With hybrid DFT (HSE06), we obtain for arsenic incorporated on the tellurium sublattice in Cu<sub>2</sub>ZnSiSe<sub>2</sub>Te<sub>2</sub> (C2) (1 of 12 replaced) (remark: doubtful: it includes the strain energy of another functional's geometry) a substitutional energy of 1.13 eV.
Calculations on intermetallic Ir<sub>3</sub>Ni (P4/mmm) with PET-OMat-S (machine-learned potential) (remark: without LO-TO splitting) yield a highest Γ-point phonon frequency of 243 1/cm.
Calculations on cadmium incorporated on the silver sublattice (4-fold site) in intermetallic Sr<sub>2</sub>Ag<sub>3</sub>ZnAl<sub>4</sub> (C222) (1 of 9 replaced) with DFT (r2SCAN) yield a cell length a of 6.303 Å, a unit-cell edge length b of 6.309 Å, a lattice constant c of 10.99 Å, a mean dopant–neighbour distance over the 4 closest atoms of 2.713 Å and a change in cell volume per atom of 0.687 %.
Calculations on the (010) surface of Zr2Ta3Si4 (P21/c) (10.2 Å film) with r2SCAN+SOC yield a density of states within about 0.2 eV of the Fermi energy of 0.458 states/eV per atom.
With DFT (r2SCAN), we obtain for NiGa3 (P42/mnm) (remark: doubtful: it includes the strain energy of another functional's geometry) a formation enthalpy of -0.17 eV atom⁻¹.
Calculations on the (110) surface of intermetallic IrNi<sub>3</sub> (P4/mmm) (film thickness 5.5 Å) with r2SCAN+rVV10 yield a theoretical energy band gap of 0.00 eV.
Calculations on enargite-type Cu<sub>3</sub>PSe<sub>4</sub> with r2SCAN+D3(BJ)-ATM yield a theoretical widest gap in the density of states around E<sub>F</sub> of 0.385 eV and a theoretical E<sub>LUMO</sub> − E<sub>HOMO</sub> of 0.385 eV. In experiments on it, the band gap is 1.35 eV (optical band gap).
With DFT (r2SCAN), we obtain for a neutral silver-on-yttrium antisite defect (site 2 of 2) in intermetallic Y<sub>3</sub>AgGa<sub>12</sub> (P4/mmm) (simulation box of 32 atoms) a density of states within about 0.4 eV of the Fermi energy of 0.346 states/eV per atom.
With DFT-PBEsol, we obtain for a neutral vacant germanium site (site 2 of 2) in La<sub>8</sub>Ge<sub>5</sub>As (I-4) (28 atoms per supercell, pure elements as reference) an energy of formation of 2.63 eV.
Calculations on tin incorporated on the bismuth sublattice in bismuth molybdenum oxide Bi<sub>2</sub>MoO<sub>6</sub> (P4<sub>2</sub>/mnm) (25% Sn doping) with mTASK yield a total spin moment m<sub>s</sub> of the cell of 1 μ_B and a highest spin moment of any atom of 0.849 μ_B.
With r2SCAN+D3(BJ), we obtain for Sc substituting for Zr (next to 6 S) in Hf3Zr2S6Se4 (P3m1) (1 in 6) a cell length a of 3.693 Å, a lattice constant c of 29.66 Å, a mean dopant–neighbour distance over the 6 closest atoms of 2.573 Å and a change in cell volume per atom of -1.115 %.
Calculations on a neutral interstitial copper atom in cubic K<sub>3</sub>Bi (Fm-3m) (simulation box of 32 atoms) with DFT-PBEsol (remark: doubtful: the moment doesn't fit the electron count, so bands are partly filled on this k-mesh) yield a total spin moment m<sub>s</sub> of the cell of 0.503 μ_B and a highest spin moment of any atom of 0.037 μ_B.
With MACE-MPA-0 (machine-learned potential), we obtain for a neutral vacant iron site in manganese iron germanide Mn<sub>4</sub>FeGe<sub>3</sub> (P-31m) (32 atoms per supercell, pure elements as reference) an energy of formation of 0.66 eV.
With hybrid DFT (HSE06), we obtain for the (001) surface of zirconium aluminum oxide Zr<sub>3</sub>Al<sub>2</sub>O (P4<sub>1</sub>32) (film thickness 5.5 Å) (remark: doubtful: this k-mesh is coarse for a metal) an EA of 3.28 eV.
Calculations on a neutral F interstitial in Na5HCl4 (I4/mmm) (30-atom cell, from the pure elements) with DFT-PBEsol yield an energy of formation of -0.60 eV.
Calculations on a film, in (100) orientation, of CdCoOS (roughly 11 angstroms thick, using the ordered phase's crystallographic axes, outermost cadmium atoms replaced by lead) with DFT (r2SCAN) (remark: doubtful: the cells may differ in a second way, such as a distortion that only some of them made, so their differences needn't come from the stated change) yield a density of states within about 0.2 eV of the Fermi energy of 0.162 states/eV per atom, a spin polarisation near the Fermi level of -4.42 % and a highest spin moment of any atom of 2.431 μ_B.
Calculations on the (101) surface of intermetallic PdAuAl<sub>4</sub> (P4/mmm) (film thickness 10.3 Å) with r2SCAN+D3(BJ)-ATM+SOC yield an electron work function of 4.16 eV.
Calculations on Zr5NbBC4 (C2/m) with hybrid DFT (HSE06) yield a theoretical energy band gap of 0.00 eV.
With hybrid DFT (HSE06), we obtain for Si substituting for Ge in ZrGeO4 (C2/c) (1 in 4) (remark: doubtful: it includes the strain energy of another functional's geometry) a substitutional energy of -3.13 eV.
With BEEF-vdW, we obtain for BaIrPdO6 (P312) a magnetic moment per atom of 0.33 μB/atom.
With hybrid DFT (HSE06), we obtain for phosphorus incorporated on the selenium sublattice in rubidium sodium tantalum selenide RbNa<sub>2</sub>TaSe<sub>4</sub> (I-42m) (1 of 16 replaced) (remark: doubtful: the cells may differ in a second way, such as a distortion that only some of them made, so their differences needn't come from the stated change) a theoretical widest gap in the density of states around E<sub>F</sub> of 1.393 eV and a theoretical E<sub>LUMO</sub> − E<sub>HOMO</sub> of 1.393 eV.
Calculations on a neutral Ga vacancy (next to 1 Ga and 3 Se) in InGa3Se3S (R3m) (32-atom cell, from the pure elements) with DFT (LDA) (remark: doubtful: it includes the strain energy of another functional's geometry) yield an energy of formation of 3.04 eV.
Calculations on the (010) surface of ScBiS2 (C2/c) (7.3 Å film) with hybrid DFT (HSE06) yield a theoretical energy band gap of 0.48 eV.
Calculations on intermetallic Y<sub>3</sub>ScPt<sub>4</sub>Ag<sub>4</sub> (Cm) with DFT (r2SCAN) yield a mean separation ⟨d⟩ between yttrium and its 11 closest neighbors of 3.081 Å and a mean separation ⟨d⟩ between scandium and its 11 closest neighbors of 3.052 Å.
With hybrid DFT (HSE06), we obtain for thallium incorporated on the indium sublattice in bismuth indium oxide BiInO<sub>3</sub> (Pnma) (25% Tl doping) a cell length a of 6.082 Å, a unit-cell edge length b of 8.151 Å, a lattice constant c of 5.615 Å, a mean dopant–neighbour distance over the 6 closest atoms of 2.266 Å and a change in cell volume per atom of 1.834 %.
With DFT-PBEsol, we obtain for La3Rh2PtSn3 (P-62m) (remark: without LO-TO splitting) a highest Γ-point phonon frequency of 175 1/cm.
Calculations on Hf<sub>3</sub>Zr<sub>2</sub>SSe<sub>9</sub> (P3m1) with r2SCAN+D3(BJ) yield a theoretical widest gap in the density of states around E<sub>F</sub> of 0.672 eV and a theoretical E<sub>LUMO</sub> − E<sub>HOMO</sub> of 0.672 eV.
With DFT (r2SCAN), we obtain for a neutral vacant hafnium site (site 1 of 3) in hafnium niobium molybdenum nitride Hf<sub>3</sub>NbMo<sub>2</sub>N<sub>6</sub> (R3) (simulation box of 48 atoms) a mean outward NN displacement Δr around the defect of 0.088 Å and a maximum change in position of a host atom of 0.272 Å.
With hybrid DFT (HSE06), we obtain for the (010) surface of rubidium cadmium zinc sulfide Rb<sub>2</sub>CdZn<sub>2</sub>S<sub>4</sub> (C2/m) (film thickness 5.8 Å) an average nearest-neighbour interatomic distance of 2.527 Å, a slab thickness between the outermost nuclei of 4.556 Å and a shortest interatomic distance of 2.147 Å.
Calculations on the (11-20) surface of Sc4Zn3Al (R-3m) (7.0 Å film) with DFT-PBEsol yield a surface energy per unit area of 1.46 J/m^2.
Calculations on the (100) surface of intermetallic Au<sub>5</sub>Ag<sub>2</sub>Cu (I4/mmm) (film thickness 6.0 Å) with DFT (r2SCAN) yield a surface energy per unit area of 1.13 J/m^2.
Calculations on the (100) surface of NbCoAl (Pnma) (12.1 Å film) with hybrid DFT (HSE06) yield an electron work function of 4.08 eV.